Q: What does r²SCAN give for a magnesium atom occupying a lithium lattice site (site 2 of 2) in hexagonal LiO (1-in-16 replacement)?
A: The M_tot per cell is 1 μB and the maximum local spin moment is 0.148 μB.

Task: estimate the HISS result for the (100) surface of SrAg3Ga (I4mm) (9.4 Å film).
Answer: work function 3.6 eV

Q: What does PBEsol give for Ge5Si3C2 (Imm2) (remark: without LO-TO splitting)?
A: The maximum zone-center phonon frequency (no LO-TO splitting) is 568 cm^-1.

Q: What does PET-OMat-S (machine-learned potential) give for Mg4La3Ag4 (Immm)?
A: The volume is 25 Å3/atom.

Task: estimate the LDA result for the (100) facet of IrF4 (Fdd2) (slab thickness = 14.0 Å) (remark: doubtful: the smearing may have much effect on the result).
Answer: total magnetic moment per atom 0.3 Bohr magnetons per atom

Task: estimate the r²SCAN result for RhPt8Pd2 (C2/m).
Answer: ΔHf 0.0 eV per atom

Task: estimate the r²SCAN result for LaPtGe2 (Cmcm).
Answer: density 9.400 g/cm^3, mean nearest-neighbor separation 2.691 Å, a 4.426 Å, lattice parameter b 17.26 Å, lattice constant c 4.433 Å and average distance from Ge to its 3 nearest neighbors 2.524 Å
When it is measured, a = 4.377, b = 17.186, c = 4.394 Å (X-ray diffraction, on the paper's own axes).

Task: estimate the HSE06 result for the (110) facet of Pd2NiTe2 (Ibam) (slab thickness = 10.9 Å) (remark: doubtful: it includes the strain energy of another functional's geometry).
Answer: surface energy γ 0.7 J m-2